Simulation summary

barium calcium tin oxide (BaCaSn2O6) (space group Fm-3m, no. 225)
functional: MACE-MPA-0 (machine-learned potential)
remark: without LO-TO splitting
highest zone-center phonon frequency: 756 cm-1

MgZn4O5 (space group P63mc)
functional: rigid-ion Morse (force field)
remark: without LO-TO splitting
highest zone-center phonon frequency: 695 cm-1

scandium niobium oxide (ScNbO4) (space group Cmmm, no. 65)
functional: MACE-MPA-0 (machine-learned potential)
remark: without LO-TO splitting
highest zone-center phonon frequency: 745 cm-1

β-Si3N4, at 4 GPa
functional: non-SCC DFTB (tight binding)
remark: without LO-TO splitting
highest zone-center phonon frequency: 1185 cm-1
measured: Si3N4 (P63/m) at ambient pressure: highest zone-centre phonon = 1047 cm⁻¹ (Raman)

BaSbCl (space group Cc, no. 9), +1.5% uniaxial strain along [010], other dimensions held
functional: SevenNet-0+D3(BJ) (machine-learned potential)
remark: doubtful: it relaxed to a cell whose proportions differ from the given one's by over 8%; without LO-TO splitting
highest zone-center phonon frequency: 172 cm-1

elpasolite (K2NaAlF6)
functional: PBEsol
remark: without LO-TO splitting
highest zone-center phonon frequency: 583 cm-1
measured: highest zone-centre phonon = 590 cm⁻¹ (infrared band)

Hg2BrI (space group I4mm)
functional: PBEsol
remark: without LO-TO splitting
highest zone-center phonon frequency: 195 cm-1

InSbS3 (space group R3m, no. 160)
functional: PBE+D3(BJ)
remark: without LO-TO splitting
highest zone-center phonon frequency: 289 cm-1

Zn2SSe (space group P3m1, no. 156), at 1 GPa
functional: LDA
remark: without LO-TO splitting
highest zone-center phonon frequency: 366 cm-1

CoSbS (space group P213, no. 198), -1.6% biaxial strain in the (001) plane
functional: MACE-MPA-0+D3(BJ) (machine-learned potential)
remark: without LO-TO splitting
highest zone-center phonon frequency: 350 cm-1

aluminum arsenide (AlAs) (space group Pa-3, no. 205)
functional: PET-OMat-S (machine-learned potential)
remark: without LO-TO splitting
highest zone-center phonon frequency: 339 cm-1
measured: AlAs (zinc blende, F-43m): highest zone-centre phonon = 363 cm⁻¹ (Raman)

magnesium zinc oxide (MgZn3O4) (space group Amm2, no. 38)
functional: PBE
remark: without LO-TO splitting
highest zone-center phonon frequency: 560 cm-1